First-principles data

PBE+D3(BJ) gives Ga3NSe3 [P-62m, no. 189] (pressure: 4.5 GPa) a calculated band-gap energy of 0.00 eV.
DFT (PBEsol) predicts that PtNi4CuAl6 intermetallic [Pm, no. 6] (uniaxially strained by +0.5% along [010]) has a near-Fermi-level density of states (DOS, window half-width ≈ 0.4 eV) of 0.325 states/eV per atom, a strain energy per atom of 0.082 meV/atom and a tension-positive uniaxial stress of 0.454 GPa.
DFT (PBEsol) gives Mo2Rh3 intermetallic [P-3m1, no. 164] (pressure: 10 GPa) a near-Fermi-level density of states (DOS, window half-width ≈ 0.2 eV) of 1.259 states/eV per atom.
MACE-MPA-0 (machine-learned potential) gives Heusler TiCo2Sn [Fm-3m, no. 225] (pressure: 1.5 GPa) a mean atomic volume of 13.8 Å3/atom. Experimentally, TiCo2Sn (Fm-3m) at ambient pressure has a volume of 13.91 Å³/atom (diffraction).